Computed values

With DFT (r2SCAN), we obtain for Zr2MoHf3C2N4 in Amm2 a net magnetic moment of 0.11 μB per atom.

With MS-B86bl, we obtain for LiYAuGa in F-43m a mean electron effective mass of 0.56 electron masses.

Calculations on Ni2ScYMg in I-4m2 (cell parameters taken from MgYScPt2) with hybrid DFT (HSE06) (remark: without LO-TO splitting) yield a highest zone-center phonon frequency of 320 cm⁻¹.

With DFT (r2SCAN), we obtain for ZnMgO2 in Cmmm ((001) plane strained biaxially by -1.5%) a longest distance from O to its first shell of neighbours of 2.005 Å and a strain normal to the (001) plane of 1.555 %.

Calculations on SiP in C2/m (uniaxial ε_[010] = +3%, ε⊥ = 0) with LC-ωPBE yield a calculated band gap of 5.75 eV. Experiment gives unstrained SiP (Cmc21) a band gap of 1.71 eV.

With HSE12s, we obtain for Pd8TeS in P-4 ((001) plane strained biaxially by -0.8%) a volume of 15.8 Å³ per atom.

Calculations on AuF2 in Cmce (-1% uniaxial strain along [001]) with rVV10 yield a lowest optical phonon at the zone centre (negative if imaginary) of 59.81 cm⁻¹.

With r²SCAN+SOC, we obtain for GaIn2As2Sb in P3m1 (uniaxial strain ∥ [0001]: +0.8%) a volume of 28.8 Å³ per atom.

With r²SCAN+D3(BJ), we obtain for GaTlMg6N in F-43m a formation energy of -0.32 eV per atom.

With DFT (LDA), we obtain for Al2Se2Te in I41md (uniaxial strain ∥ [100]: -3%) a calculated smallest direct gap of 2.296 eV.

With HSE03, we obtain for TaW in Fd-3m (cell parameters taken from WMo) a density of states within about 0.2 eV of the Fermi level of 0.616 states/eV per atom.

Calculations on wurtzite ZnSe in P63mc with DFT (LDA) yield an energy relative to the zinc blende structure of 5.00 meV/atom.